Benchmark for K4Au7Ge2 (R-3m)

Lattice constant a
- calculated, r²SCAN: 6.508 Å
- experiment: 6.411 Å (diffraction)

Volume
- calculated, GGA-PBE: 27.5 Å³/atom
- calculated, r²SCAN: 26.37 Å³/atom
- experiment: 25.47 Å³/atom (diffraction)

Lattice constant c
- calculated, r²SCAN: 28.04 Å
- experiment: 27.912 Å (diffraction)